{"compound": "Nb2TiVO8", "space_group": "Cmm2", "method": "PET-OMat-S (machine-learned potential)", "wavenumber of the lowest-lying optical phonon at the Brillouin zone centre (negative if imaginary) [cm-1]": -35.93}
{"compound": "MgCdS2O8", "space_group": "Amm2", "method": "PBEsol+D3(BJ)", "electron band mass [m0]": 0.44}
{"compound": "NaCl-type lanthanum monosulfide", "method": "PET-OMAD-S (machine-learned potential)", "bulk modulus K [GPa]": 102, "experimental value": "bulk modulus 89 GPa (powder, synchrotron X-ray diffraction in a diamond anvil cell)"}
{"compound": "orthorhombic intermetallic AgCuAl₂", "space_group": "Pmm2", "system": "+1.5% [001] uniaxial strain", "method": "r2SCAN meta-GGA", "distance from silver to the furthest atom in its first coordination sphere [angstrom]": 2.897, "average Poisson strain [%]": -0.452}
{"compound": "ordered MoS₁.₅Se₀.₅", "system": "free-standing 2D crystal", "method": "DFT (PBE)", "calculated VBM–CBM gap [eV]": 1.58}
{"compound": "beta-manganese pyrovanadate", "system": "biaxially strained by +1% in the (100) plane", "method": "DFT (PBE)", "max. atomic spin moment ms [μ_B]": 4.239, "strain energy Es [meV per atom]": 1.145, "average in-plane stress (tensile positive) [GPa]": 1.579, "experimental value": "unstrained Mn2V2O7 (alpha, triclinic, P-1): ordered moment 5.19 μB (single crystal, for Mn, 4 K, single-crystal neutron diffraction refinement)"}
{"compound": "tetragonal BTO", "method": "DFT (PBEsol)", "calculated lowest direct bandgap [eV]": 2.186, "experimental value": "smallest direct gap 3.05 eV (tetragonal, single crystal, 298 K, from k^2 extrapolation, optical absorption edge)"}
{"compound": "tetragonal intermetallic AuNi₆Al", "space_group": "P4/mmm", "method": "DFT (PBEsol)", "mass per unit volume [g/cm³]": 10.42, "mean nearest-neighbor separation [angstrom]": 2.491, "a-axis length [angstrom]": 3.583, "unit-cell edge length c [angstrom]": 7.151, "mean distance between the gold site and the 12 closest atoms [angstrom]": 2.569}